DFT results

When EuCuAs (P63/mmc) is measured, the ordered moment is 6.95 μB (for Eu, at 1.5 K, by neutron diffraction, on a powder). EuCuAs [I41md] was studied in DFT (r2SCAN), where its electronic DOS in a window of about ±0.2 eV centered on the Fermi energy equals 1.524 states/eV per atom, its spin polarization near the Fermi level equals 99.73 % and its maximum local spin moment equals 6.482 Bohr magnetons.
Within DFT (PBEsol), RuZr<sub>2</sub>N [Immm] (lattice fixed to that of TiZr<sub>2</sub>N) is found to have an electronic DOS in a window of about ±0.2 eV centered on the Fermi energy of 0.979 states/eV per atom and a mean Fermi velocity ⟨v<sub>F</sub>⟩ of 2.424 10⁵ m/s.
Within BEEF-vdW, Cu4Al5 [P-1] is found to have an electronic DOS in a window of about ±0.2 eV centered on the Fermi energy of 0.308 states/eV per atom.
Within HSEsol+SOC, Sc<sub>4</sub>Ag<sub>2</sub>CuAl [R-3m] is found to have an electronic DOS in a window of about ±0.2 eV centered on the Fermi energy of 0.553 states/eV per atom.
Ta<sub>3</sub>W<sub>3</sub>Mo<sub>2</sub> [Immm] (+2.4% axial strain along [001] at fixed cross-section) was studied in WC, where its electronic DOS in a window of about ±0.2 eV centered on the Fermi energy equals 0.502 states/eV per atom.
Mn<sub>3</sub>Fe<sub>3</sub>Pt<sub>2</sub>Ni<sub>2</sub> [P4mm] (at 6 GPa) was studied in GAM, where its electronic DOS in a window of about ±0.2 eV centered on the Fermi energy equals 0.680 states/eV per atom, its spin polarization near the Fermi level equals -31.52 % and its maximum local spin moment equals 3.743 Bohr magnetons.
Within rev-vdW-DF2, SnNS3 [R-3] (-2.4% uniaxial strain along [11-20]) is found to have an electronic DOS in a window of about ±0.2 eV centered on the Fermi energy of 0.245 states/eV per atom, a total energy per atom referenced to zero strain of 0.654 meV atom⁻¹ and a uniaxial stress (tension positive) of -0.450 GPa.
Within DFT (r2SCAN), Ti<sub>2</sub>CoAl<sub>5</sub> [P4/mmm] (at 4.5 GPa) is found to have an electronic DOS in a window of about ±0.2 eV centered on the Fermi energy of 0.454 states/eV per atom, a spin polarization near the Fermi level of -30.09 % and a maximum local spin moment of 1.373 Bohr magnetons.
Within LAK, Mg<sub>2</sub>TiAu<sub>2</sub>Ga<sub>2</sub> [R-3m] is found to have an electronic DOS in a window of about ±0.2 eV centered on the Fermi energy of 0.483 states/eV per atom.
Within hybrid DFT (HSE06), La<sub>3</sub>CuN<sub>3</sub> [P4/mmm] is found to have an electronic DOS in a window of about ±0.2 eV centered on the Fermi energy of 0.179 states/eV per atom, a G<sub>H</sub> of 66.35 GPa, a Young's modulus (Voigt–Reuss–Hill average) of 168.4 GPa, a second-order elastic constant C<sub>11</sub> of 208.6 GPa, a second-order elastic constant C<sub>12</sub> of 79.02 GPa and a second-order elastic constant C<sub>13</sub> of 63.25 GPa.
Within SCAN, Cr4Al3 [I4/mmm] (+1.6% biaxial strain in the (001) plane) is found to have an electronic DOS in a window of about ±0.2 eV centered on the Fermi energy of 0.780 states/eV per atom and a maximum local spin moment of 0.009 Bohr magnetons.
Hf<sub>4</sub>GaGeB<sub>2</sub> [P-6m2] was studied in OFR2, where its electronic DOS in a window of about ±0.2 eV centered on the Fermi energy equals 0.478 states/eV per atom.
NiCo<sub>3</sub>Ge<sub>3</sub>Si [R3] ((10-10) plane strained biaxially by -2.4%) was studied in optPBE-vdW, where its electronic DOS in a window of about ±0.2 eV centered on the Fermi energy equals 0.414 states/eV per atom.
In experiments on Rh (Fm-3m), the shear modulus is 147 GPa (fcc), the Young's modulus is 379 GPa (fcc), the C11 is 413 GPa (single crystal) and the C12 is 194 GPa (fcc, 300 K). Rh was studied in DFT (PBEsol), where its electronic DOS in a window of about ±0.2 eV centered on the Fermi energy equals 1.283 states/eV per atom, its mean Fermi velocity ⟨v<sub>F</sub>⟩ equals 6.225 10⁵ m/s, its G<sub>H</sub> equals 174.6 GPa, its Young's modulus (Voigt–Reuss–Hill average) equals 438.0 GPa, its second-order elastic constant C<sub>11</sub> equals 471.3 GPa and its second-order elastic constant C<sub>12</sub> equals 210.3 GPa.
Sn4CSi3 [Amm2] (-1% biaxial strain in the (001) plane) was studied in OFR2, where its electronic DOS in a window of about ±0.2 eV centered on the Fermi energy equals 0.089 states/eV per atom.
Zr<sub>2</sub>NbB<sub>4</sub> [Immm] was studied in DFT (r2SCAN), where its electronic DOS in a window of about ±0.2 eV centered on the Fermi energy equals 0.364 states/eV per atom.